Simulation summary

With PBE+D4, we obtain for cubic ordered Mg0.75Zn0.25O [Pm-3m, cubic] a computed band gap of 2.03 eV.

Calculations on zinc-blende Si0.5Ge0.5 with DFT (LDA) yield a formation energy of 0.02 eV/atom.

With DFT-PBEsol, we obtain for rhombohedral C3Mo2Ti2 [R3m, rhombohedral] (+1% (0001) biaxial strain) a strain perpendicular to the (0001) plane of -0.600 %.

Calculations on tetragonal lithium hexafluoromanganate(IV) (Li2MnF6) [P4_2/mnm, tetragonal] with DFT-PBEsol yield an average volume per atom of 10.2 Å³/atom. Experiment gives Li2MnF6 (P-3m1) a volume of 10.44 Å³/atom (diffraction).